Calculated properties

* In2GeSiO7 in Cm: DFT-PBEsol (remark: without LO-TO splitting) top optical phonon 1055 cm⁻¹
* Sr6Cr5PtO18 in P3m1: PBE+U lattice constant a 5.574 Å, lattice constant c 13.88 Å
* alpha-Sn in Fd-3m: DFT-PBEsol volume 34.8 Å³ per atom [measured: volume 34.19 Å³/atom (diffraction)]
* ω-Ti: PET-MAD-S 1.6 (machine-learned potential) elastic constant C44 50.23 GPa, Poisson's ratio (Hill average) 0.271, longitudinal speed of sound in a polycrystal 6.194 km/s, transverse speed of sound in a polycrystal 3.472 km/s, elastic Debye temperature 446.3 K [measured: C44 70.5 GPa (300 K, measured polycrystal stiffness); Ti (P63/mmc): Poisson's ratio 0.32 (polycrystal, 295 K), longitudinal speed of sound 5.99 km/s (298 K), transverse speed of sound 3.125 km/s (polycrystal, 295 K); Ti (hcp, P63/mmc): Debye temperature 425 K (calorimetric, low-temperature limit, critically evaluated)]
* Hf2RuNi in Cmmm: PET-OMat-S (machine-learned potential) volume 16.6 Å³ per atom
* TmPrFe10 in Pmmm: DFT-PBE energy of formation 0.00 eV per atom
* MgZnO2 in I4_1/amd, under uniaxial strain of +1% in the [100] direction: DFT-PBEsol (remark: without LO-TO splitting) top optical phonon 498 cm⁻¹
* SnPb3S4 in Pm-3m: MACE-MPA-0 (machine-learned potential) lowest optical phonon at the zone centre (negative if imaginary) -110.2 cm⁻¹
* YGaSn in P-62m: SevenNet-l3i5 (machine-learned potential) energy of formation -0.55 eV per atom
* Tl4O3, 2D sheet, under an in-plane biaxial strain of +2%: vdW-DF-cx electron affinity 3.47 eV
* W2MoO9 in Cmmm, -0.75% biaxial strain in the (001) plane: DFT-PBEsol energy relative to the unstrained cell 2.753 meV/atom, mean in-plane stress, positive in tension -3.557 GPa
* tetragonal LiInO2, biaxial ε∥ = +3.6%, (100) plane: PET-OMat-S (machine-learned potential) volume 11.8 Å³ per atom
* CrSiTe3, 2D sheet, under an in-plane biaxial strain of +1%: DFT-HSE06 electron affinity 4.33 eV
* InAuO in Cmme: PBE+D3(BJ) (remark: doubtful) density of states within about 0.2 eV of the Fermi level 0.065 states/eV per atom
* Co3Fe in P4/mmm: DFT-PBEsol (remark: not the ground state) net moment 0.99 μB per atom
* Li2TaNbO6 in R3: DFT-HSE06 calculated band gap 5.00 eV
* SnGeSi6 in P3m1: GFN1-xTB (tight binding) volume 23.3 Å³ per atom
* HfZrSiGeO8 in I-4m2, biaxial ε∥ = +3.6%, (001) plane: PBE+rVV10L volume 12.0 Å³ per atom
* Ru4CoNiAl6 in Cmmm: DFT-r2SCAN net moment 0.06 μB per atom
* InGaAs2 in P3m1: DFT-PBE (remark: without LO-TO splitting) top optical phonon 233 cm⁻¹
* trigonal Se in P3221, -3% uniaxial strain along [1-100]: DFT-r2SCAN calculated band gap 0.56 eV [measured: unstrained Se (P3121): band gap 1.8 eV (298 K)]
* In3P2As in I-4m2, (100) plane strained biaxially by +1.6%, remaining dimensions unchanged: DFT-HSE06 calculated smallest direct gap 0.788 eV
* MnCoF4 in Cmmm: MACE-MPA-0 (machine-learned potential) volume 13.3 Å³ per atom
* MnFePd3Ni3 in Amm2: optB88-vdW net moment 1.18 μB per atom